Computed values

At the DFT-PBEsol level, N5 Ta3 V2 in Amm2 shows a volume of 9.8 Å³ per atom.
At the DFT-PBE level, chalcopyrite silver aluminium telluride (+2.25% (001) biaxial strain, out-of-plane dimension fixed) shows a hole mass (harmonic mean over directions) of 0.235 m_e, an energy relative to the unstrained cell of 8.566 meV/atom and a mean in-plane stress, positive in tension of 1.851 GPa.
According to HSE06@PBE, rutile germanium oxide in P42/mnm (under 6 GPa) has a calculated smallest direct gap of 3.756 eV. Experiment gives GeO2 (rutile, P42/mnm) at ambient pressure a band gap of 4.68 eV.
At the HSE06@PBE level, HfZrGe2O8 in I-4 (+2.25% biaxial strain in the (100) plane) shows a calculated band gap of 5.80 eV.
At the DFT-PBEsol level, O6 Si2 Ti1 in C222 (under 4 GPa) shows a calculated smallest direct gap of 4.287 eV.
At the PBE+D3(BJ) level, zirconium silicon telluride in P4/nmm shows a lattice constant a of 3.715 Å, a lattice constant c of 8.916 Å, a density of 6.664 g/cm³, a mean distance to the nearest neighbour of 2.774 Å, a shortest distance from Zr to its first shell of neighbours of 2.799 Å and a longest distance from Zr to its first shell of neighbours of 2.896 Å. Experiment gives ZrSiTe (P4/nmm) a = 3.7, c = 9.51 Å and a density of 6.309 g/cm³ (tetragonal, X-ray density from lattice parameters).
At the DFT-PBEsol level, C1 N1 Ti1 V1 in P4/mmm (uniaxial [001] strain of +2%) shows a volume of 9.2 Å³ per atom.
At the DFT-PBE level, Cu3 Se3 Y1 in R-3 (remark: doubtful: it includes the strain energy of another functional's geometry) shows a formation energy of -0.72 eV per atom.
According to PBE+D3, SnSiO4 in Pmn21 has an electron effective mass of 0.28 electron masses.
At the PET-OMat-S+D3(BJ) (machine-learned potential) level, In3GaS4 in P3m1 shows an elastic constant C44 of 8.86 GPa and a Poisson's ratio (Hill average) of 0.277.
At the PET-OMat-S+D3(BJ) (machine-learned potential) level, Ge3 N8 Si3 in C2 (uniaxial [001] strain of +2.4%) shows an energy relative to the unstrained cell of 3.870 meV/atom and a uniaxial stress, positive in tension of 4.912 GPa.
At the SevenNet-0+D3(BJ) (machine-learned potential) level, Sc2F3Br3 in R3 shows an elastic constant C44 of 3.65 GPa and a Poisson's ratio (Hill average) of 0.318.
At the Stillinger-Weber (force field) level, Cd4 S1 Se1 Te2 in R3m (+4.5% (0001) biaxial strain, out-of-plane dimension fixed) shows an energy relative to the unstrained cell of 41.30 meV/atom and a mean in-plane stress, positive in tension of 4.563 GPa.
According to DFT-PBE, Bi4 Ge1 Sn1 Te8 in C2/m ((001) biaxial strain, ε = -1.5%) has a density of states within about 0.4 eV of the Fermi level of 0.451 states/eV per atom.
According to DFT-r2SCAN, Li2 Nb1 Se2 in P-4m2 has a density of states within about 0.2 eV of the Fermi level of 0.972 states/eV per atom.
According to SevenNet-0 (machine-learned potential), B4 Fe1 Mn1 Mo4 in P4/m has a volume of 10.5 Å³ per atom.
At the DFT-PBE level, C1 Ge2 Si3 in I-4m2 shows a calculated band gap of 0.00 eV.
According to rigid-ion Morse (force field), Ba1 Ca3 O4 in C2/m has a bulk modulus of 93 GPa.
At the GFN1-xTB (tight binding) level, Ge1 N8 Si4 Sn1 in P1 (uniaxial [100] strain of -1.2%) shows a calculated smallest direct gap of 2.504 eV.
According to DFT-PBEsol, Ag1 Al2 Sb1 Sn2 in P-6m2 (remark: doubtful) has a density of states within about 0.2 eV of the Fermi level of 0.346 states/eV per atom.
According to DFT-PBE, hafnium titanate in Pc has a lattice constant a of 4.976 Å, a lattice constant b of 4.984 Å, a lattice constant c of 5.367 Å, a density of 7.292 g/cm³, a mean distance to the nearest neighbour of 1.924 Å and a β of the conventional cell of 96.62 °. In experiments on HfTiO4 (Pbcn), the density is 7.21 g/cm³.
At the rVV10 level, cubic PbTiO3 in Pm-3m (started as Pmmm) (remark: doubtful: it includes the strain energy of another functional's geometry) shows an energy relative to the I4/m structure of -9.79 meV/atom.
At the MACE-MPA-0 (machine-learned potential) level, Cu3Au-type TaIr3 shows a lowest optical phonon at the zone centre (negative if imaginary) of 121.0 cm⁻¹.
At the DFT-PBEsol level, Ir1 Ru3 in Imm2 ((100) biaxial strain, ε = +1.6%) shows a volume of 13.8 Å³ per atom.